Simulation summary

(001) MgGeAs2 surface (I-42d, tetragonal) / DFT-r2SCAN / surface energy γ 0.81 J m-2
Pb2O3 (P21/c) / DFT-r2SCAN / lowest Grüneisen coefficient of Brillouin-zone-centre vibrations with frequencies exceeding 50 cm⁻¹ -1.41 / Grüneisen constant of the highest-wavenumber vibration at the Brillouin zone centre 1.11 / pressure derivative of the highest zone-centre vibrational frequency 8.13 cm⁻¹ per GPa / maximum zone-center phonon frequency without the nonanalytic correction 565 cm⁻¹ / pressure shift rate dν/dP of the highest-wavenumber Raman band 8.13 cm⁻¹ per GPa / bulk modulus K under hydrostatic loading 77 GPa
Cu6Mn9O20 (P-1, triclinic) / r2SCAN+U (remark: the magnetic order is undecided) / magnetic moment per atom 0.83 Bohr magnetons per atom
Ca6TiO8 (Fm-3m) / DFT-HSE06 / calculated energy gap 5.25 eV
(100) B2 NiSi surface, spin-unpolarized / DFT-r2SCAN / work function 4.98 eV [experimental value: NiSi (Pnma): work function = 4.7 eV]
HgIn4P4S (R3m), (10-11) surface / DFT-r2SCAN / surface energy γ 0.80 J m-2
LaCoGe (P4/nmm, tetragonal) / r2SCAN+DMFT at 600 K with a fixed double counting / visible light transmittance of a 10 nm metal film (DMFT) 33 % / paramagnetic gap from the DMFT optics calculation 0.0 eV / DMFT optical spectral weight below 0.5 eV relative to band theory 91 % / DMFT absorption coefficient at 5000 nm 22.0 per μm / DMFT reflectance at 5000 nm 81 % / solar absorptance αs of a planar surface (DMFT) 50.4 %
double perovskite Ca2CoReO6, double counting: fixed, bands: pbesol, kelvin: 600, wavelength: 633 / PBEsol+DMFT at 600 K with no U on the anions and a fixed double counting / paramagnetic gap from the DMFT optics calculation 0.0 eV / DMFT reflectance at 633 nm 14 % / DMFT absorption coefficient at 633 nm 16.0 per μm / DMFT optical spectral weight below 0.5 eV relative to band theory 11 % / DMFT solar absorptance of a flat metal surface 72 % / visible light transmittance of a 10 nm metal film (DMFT) 83 %
B2 AgZn / DFT-r2SCAN / volume 15.5 Å^3/atom [experimental value: volume = 15.72 Å³/atom (diffraction)]
(111) CaIrIn4 surface (Pmma, orthorhombic) / DFT-r2SCAN / work function 3.75 eV
ordered Hg0.5Zn0.5O (R-3m, rhombohedral) / DFT-HSE06 / lattice thermal conductivity (LTC) along the highest-LTC direction, HSE06-BTE, 300 K 10.72 W m-1 K-1
CuMg2GaS4 (Pmn21, orthorhombic) / DFT-HSE06 / formation energy per atom -1.14 eV atom⁻¹
LuYO2(O2) (Cm, monoclinic), gap: HSE06, wavelength: 589, thickness: 500 / r2SCAN with independent particles and HSE06's gap, at long wavelengths / independent-particle refractive index in the long-wavelength limit 1.91 / IPA birefringence Δn(0) in the static limit 0.123
Mg2In2S5 (P-3m1, trigonal), temperature: 300 / HSE06+D3 / lattice thermal conductivity (LTC) along the highest-LTC direction, HSE06-BTE, 300 K 9.38 W m-1 K-1 / HSE06-BTE average κ_lat at 300 K with no isotope scattering 6.92 W m-1 K-1 / four-phonon scattering rate normalized to the total rate for heat-carrying phonons at 300 K (BTE at the HSE06 level) 12.3 % / Λ at κ_cum/κL = 0.5 (HSE06 phonon BTE, 300 K) 39.4 nm / 300 K lattice thermal conductivity (LTC) along a from the Peierls–Boltzmann equation using HSE06 9.38 W m-1 K-1 / BTE-calculated LTC along the b axis at 300 K using HSE06 9.38 W m-1 K-1
Zr5Sb3S (P63/mcm, hexagonal) / DFT-PBEsol / volume 20.3 Å^3/atom
Y4Sb3Te (Pmmm) / r2SCAN+rVV10 / plasma energy (minimum over polarisation directions) 3.50 eV / middle principal plasma frequency normalised by the highest 0.99 / fraction of incident solar radiation absorbed by a flat surface 63 % / T_vis (daylight, 10 nm thick film) 39 % / −ε′/ε″ (633 nm) 0.00 / reflectivity R(λ = 633 nm) 34 %
Fe11Co5 (Pm-3m, cubic) / DFT-r2SCAN / volume 11.4 Å^3/atom
Y2CuTe (Cmcm) / r2SCAN+rVV10 / formation energy per atom -0.88 eV atom⁻¹
YGa2 (P6/mmm) / DFT-r2SCAN / maximum zone-center phonon frequency without the nonanalytic correction 275 cm⁻¹ / lowest optical phonon frequency 51 cm⁻¹ / frequency of Y vibrating in phase with its periodic images 117 cm⁻¹
CaPb2RuO6 (P21/c, monoclinic) / DFT-r2SCAN / G 37 GPa / Young's modulus E 100 GPa
Sn4Se4Br (I4/m, tetragonal) / r2SCAN+rVV10 / G 15 GPa / Young's modulus E 38 GPa
HoSe2 (P4/nmm, tetragonal) / r2SCAN+rVV10 / G 43 GPa / Young's modulus E 110 GPa
Ca3Cu6Ga5 (Immm, orthorhombic) / DFT-r2SCAN / G 34 GPa / Young's modulus E 88 GPa
SrMgCr(PO4)2 (P-1, triclinic) / DFT-r2SCAN / G 48 GPa / Young's modulus E 123 GPa